Simulation summary

[DFT-PBEsol] trigonal ordered Mg₀.₂₅Cd₀.₅Zn₀.₂₅S (space group P3m1), on the lattice of MgCd2ZnSe4 (remark: without LO-TO splitting): highest-frequency Γ mode without LO–TO splitting = 306 cm-1
[PET-OMat-S (machine-learned potential)] monoclinic Tl₂Ga₂SbBi₃ (space group Pm), -1.2% biaxial strain in the (001) plane: energy difference ΔE with respect to the unstrained lattice = 0.702 meV atom⁻¹, average in-plane normal stress (+ tensile, − compressive) = -0.303 GPa
[LAK] cadmium thiochromite thiospinel, spins ferromagnetic: net magnetization = 0.86 μ_B/atom [expt.: CdCr2S4 (spinel, Fd-3m): saturation moment per atom 0.86 μB]
[DFT-PBEsol] orthorhombic Sr₃PSb (space group Pmm2): formation enthalpy = -0.84 eV/atom
[DFT (LDA)] tetragonal ordered Zr₁.₅Ti₁.₅InC (space group P4̄m2): formation enthalpy = -0.59 eV/atom
[DFT-PBEsol] Be3ZnO4 (space group I-42m), +1.5% biaxial strain in the (001) plane: static relative permittivity = 8.4
[DFT-PBE] cubic ordered CdS₀.₇₅Se₀.₂₅ (space group P4̄3m): computed energy gap = 0.87 eV
[SevenNet-l3i5 (machine-learned potential)] tetragonal ordered Ba₀.₅Sr₀.₅HfO₃ (space group I4̄2m): formation enthalpy = -3.38 eV/atom
[DFT-PBEsol] gallium monosulfide, freestanding sheet, +1.6% uniaxial strain along a shortest lattice vector: computed energy gap = 2.38 eV
[DFT-PBEsol] monoclinic ordered GaAs₀.₇₅Sb₀.₂₅ (space group Cm): density = 5.384 g/cm³, mean distance to the closest neighbouring atom = 2.469 Å, a-axis length = 13.54 Å, unit-cell edge length b = 4.087 Å, cell length c = 7.081 Å, β (conventional cell) = 100.1 deg
[DFT-PBEsol] rock salt zirconium(III) nitride: DOS near EF (about ±0.2 eV) = 0.324 states/eV per atom, average vF = 10.42 10⁵ m/s, polycrystalline shear modulus in the Voigt-Reuss-Hill approximation = 157.9 GPa, aggregate Young's modulus Y (VRH) = 396.5 GPa, elastic tensor component C11 = 583.4 GPa, elastic tensor component C12 = 113.5 GPa [expt.: shear modulus 153 GPa (rock salt, average shear modulus), Young's modulus 500 GPa (cubic), C11 471 GPa (rock salt), C12 88 GPa (295 K, neutron scattering)]
[DFT-PBE] Nb3Cr8Al (space group R3m): formation enthalpy = -0.07 eV/atom
[PBE+D3(BJ)] trigonal WNb₃S₇Se (space group P3m1), at 1.5 GPa: average volume per atom = 18.2 A^3/atom
[DFT-PBEsol] Pd (space group Im-3m): DOS near EF (about ±0.2 eV) = 1.247 states/eV per atom, average vF = 4.927 10⁵ m/s, energy relative to hcp = 13.95 meV atom⁻¹
[GW (G₀W₀@PBE)] trigonal magnesium germanium nitride (space group P3m1), at 8 GPa: computed direct band gap = 1.717 eV [expt.: MgGeN2 (Pna21): band gap 4.28 eV (film, optical transmittance)]
[DFT-PBE] orthorhombic AuCuIn (space group Cmcm): d_max from Cu to its first coordination shell = 2.850 Å